[r2SCANh] Cr3InO4Cl4 [Pmm2], ultrathin sheet, 2 layers: largest atomic spin magnetic moment = 2.511 Bohr magnetons
[LDA] Fe2B [I4/mcm]: mean density of states in a window of roughly ±0.2 eV centred on E_F = 1.057 states/eV per atom, spin polarization near the Fermi level = 18.34 %, largest atomic spin magnetic moment = 1.099 Bohr magnetons; vs observed: ordered moment = 1.9 μB (tetragonal CuAl2-type, for Fe)
[LDA] GaCuS2 [Pmn2_1], neutral point defect Vac(Cu), 32-atom cell, from the pure elements (remark: doubtful: it includes the strain energy of another functional's geometry): defect formation enthalpy ΔH_f = 0.65 eV
[revPBE] TaTe2, ultrathin sheet: work function φ = 4.79 eV
[PBE] Fe4Cr3TiS8 [P-3m1] (remark: not the ground state; doubtful: the average over energy may be far from the value at the Fermi level itself, and can even change the other way): spin polarization near the Fermi level = -65.63 %
[PBE+D3(BJ)] 4H-CdI2, point defect S(I) (site 1 of 2), 1 in 16: a = 4.218 Å, unit cell dimension c = 13.47 Å, average distance from the dopant site to its 3 nearest neighbors = 2.590 Å, relative change in volume per atom = -2.318 %
[PBEsol] Y3Na3Se5S [Cm]: ε_∞ (isotropic average) = 6.074, long-wavelength index of refraction (isotropic average) = 2.465
[revTPSS] Pb6TeS2Se3 [Cm]: ΔH_f = -0.48 eV atom⁻¹
[HSE06@PBE] InGaS3 [R3c]: theoretical min. direct gap = 1.437 eV; vs observed: InGaS3 (P61): band gap = 2.73 eV (imaging spectroscopic ellipsometry)
[PBEsol] NbTaP2 [Imm2], point defect Ti(Ta), 1 in 9: ΔE_sub = -0.31 eV
[MS2] germanane (GeH) [P-3m1], ultrathin sheet, 2 layers: ionization energy = 5.08 eV
[r²SCAN] Pb2SSe (1 0 0) surface [P4/nmm], 6.4 Å film (remark: doubtful: it includes the strain energy of another functional's geometry): E_surf = 0.52 J/m2